First-principles data

Within DD-PBE0, orthorhombic Ba2HfOS3 [Immm, orthorhombic] is found to have a theoretical energy band gap of 2.90 eV.
Within HSE12s+SOC, orthorhombic NbNiTa [Fmmm, orthorhombic] is found to have a theoretical energy band gap of 0.00 eV.
trigonal AgH6RhTl2 [P-3m1, trigonal] was studied in HSE, where its ρ equals 7.080 g/cm3, its mean nearest-neighbor separation equals 1.955 Å, its a equals 5.634 Å, its unit-cell parameter c equals 5.338 Å and its ⟨dNN⟩ (Tl site, 9-fold coordination) equals 2.869 Å.
hexagonal NiSiZn2 [P63/mmc, hexagonal] was studied in r²SCAN, where its mean atomic volume equals 13.1 Å³/atom.
monoclinic IO2SbZn [P21/m, monoclinic] was studied in r²SCAN0, where its theoretical minimum vertical band gap equals 4.226 eV.
trigonal ordered Ge0.25Si0.75 [P-3m1, trigonal] was studied in GGA-PBEsol, where its K0 equals 88 GPa.
tetragonal AlBeInSe4 [I-4, tetragonal] was studied in PET-OMat-S (machine-learned potential), where its stiffness matrix element C44 equals 33.12 GPa, its isotropic Poisson ratio (VRH) equals 0.245, its speed of sound (longitudinal, polycrystalline) equals 3.963 km/s, its transverse sound velocity vt of the polycrystalline aggregate equals 2.304 km/s and its θD from the mean sound velocity equals 261.7 K.
BaCu2B2 [I4/mmm] was studied in GGA-PBEsol, where its K0 equals 77 GPa.
Ti3Mg2 [R-3m] (-2.4% biaxial strain in the (0001) plane) was studied in EAM (force field), where its strain energy Es equals 16.02 meV per atom and its direction-averaged in-plane stress σip (positive for tension) equals -5.720 GPa.
tetragonal AsPd5Zn [P4/mmm, tetragonal] was studied in GGA-PBEsol, where its ΔEf equals -0.41 eV atom⁻¹.
rhombohedral CGeSi6 [R3m, rhombohedral] was studied in GGA-PBEsol, where its ΔEf equals 0.20 eV atom⁻¹.
Within GGA-PBEsol, orthorhombic Al2B2InN5 [Imm2, orthorhombic] (uniaxial [001] strain of +3%, laterally clamped) is found to have a strain energy Es of 11.05 meV per atom and a longitudinal stress in uniaxial tension (+) or compression (−) of 12.72 GPa.
monoclinic Cu3InO6Y2 [C2/m, monoclinic] (under an applied pressure of 8 GPa) was studied in HSE, where its theoretical minimum vertical band gap equals 3.436 eV.
tetragonal Hf2InLi [P4/mmm, tetragonal] was studied in HSE, where its θD from the mean sound velocity equals 253.5 K.
Within optB88-vdW+SOC, cubic CrRh3 [Pm-3m, cubic] is found to have a net magnetic moment μ of 0.30 μB per atom.
Within PET-MAD-S 1.6+D3(BJ) (machine-learned potential), monoclinic Se2Te [C2, monoclinic] (remark: doubtful: it relaxed to a cell whose proportions differ from the given one's by over 8%) is found to have a mean atomic volume of 28.8 Å³/atom.
orthorhombic La2NiPtZn4 [Amm2, orthorhombic] was studied in SevenNet-l3i5 (machine-learned potential), where its ΔEf equals -0.56 eV atom⁻¹.
orthorhombic BiLi3Te4 [Cmmm, orthorhombic] was studied in PET-OMAD-S (machine-learned potential), where its K0 equals 38 GPa.
Within GGA-PBEsol, AlHf4N4 [I4/m] (remark: without LO-TO splitting) is found to have a maximum zone-center phonon frequency (no LO-TO splitting) of 564 cm^-1.
Within RS-DDH, trigonal Br6IrLiRb2 [P-3m1, trigonal] (biaxially strained by -1.2% in the (11-20) plane) is found to have a theoretical minimum vertical band gap of 4.162 eV.
When unstrained TiO2 (anatase, I41/amd) is measured, the smallest direct gap is 3.98 eV (experiment quoted from earlier work). TiO2 [C2/m] (on the lattice of ZrO2) was studied in HSE, where its theoretical minimum vertical band gap equals 3.595 eV.
Within AM05, monoclinic ordered Ga1.5Al0.5NP [Cm, monoclinic] (uniaxial [010] strain of +1.5%, laterally clamped) is found to have a strain energy Es of 2.324 meV per atom and a longitudinal stress in uniaxial tension (+) or compression (−) of 3.077 GPa.
Within r²SCAN, Hf3Al2B4 [R32] (+0.8% uniaxial strain along [1-100]) is found to have a strain averaged over the two transverse directions of -0.208 %.
monoclinic Ba2O6PbSn [C2/m, monoclinic] was studied in GGA-PBEsol, where its Voigt–Reuss–Hill shear modulus equals 43.03 GPa, its isotropic Young's modulus in the Voigt–Reuss–Hill (VRH) scheme equals 116.1 GPa, its isotropic Poisson ratio (VRH) equals 0.348, its speed of sound (longitudinal, polycrystalline) equals 4.872 km/s and its transverse sound velocity vt of the polycrystalline aggregate equals 2.349 km/s.
rhombohedral Au2CuSn [R3m, rhombohedral] (-1.5% (10-10) biaxial strain, out-of-plane dimension fixed) was studied in SevenNet-0 (machine-learned potential), where its minimum optical phonon frequency ω_min at the Γ point (imaginary modes negative) equals 66.94 cm^-1.
Within GGA-PBEsol, tetragonal Ca3Se4Sn [P4/mmm, tetragonal] (-2.4% (001) biaxial strain, out-of-plane dimension fixed) is found to have a strain energy Es of 14.45 meV per atom and a direction-averaged in-plane stress σip (positive for tension) of -4.019 GPa.
Within DFT-LDA, MoCr7 [I4/mmm] (-1% biaxial strain in the (001) plane) is found to have a N(E) within ~0.2 eV of EF of 0.761 states/eV per atom.
When unstrained HfO2 (phase not stated) is measured, the density is 10.108 g/cm³ (X-ray diffraction). Within r²SCAN, t-HfO2 (biaxially strained by +3% in the (110) plane) is found to have an a of 3.594 Å, a unit-cell parameter c of 5.329 Å, a ρ of 10.17 g/cm3, a mean nearest-neighbor separation of 2.050 Å, a shortest Hf nearest-neighbour distance of 2.050 Å and a longest Hf–neighbour distance in the first coordination sphere of 2.458 Å.
Within HISS, tetragonal Cu2MnPt [I4/mmm, tetragonal] is found to have a net magnetic moment μ of 1.15 μB per atom.
Within HSE, hexagonal NNi3 [P6322, hexagonal] (biaxially strained by +2.4% in the (10-10) plane) (remark: without LO-TO splitting) is found to have a maximum zone-center phonon frequency (no LO-TO splitting) of 639 cm^-1.
trigonal F6Li2Zr was studied in GW (G0W0 from HSE06), where its theoretical energy band gap equals 11.80 eV.
rhombohedral ordered Sn0.2Ge0.8 [R3m, rhombohedral] was studied in PET-OMat-S (machine-learned potential), where its minimum optical phonon frequency ω_min at the Γ point (imaginary modes negative) equals 34.74 cm^-1.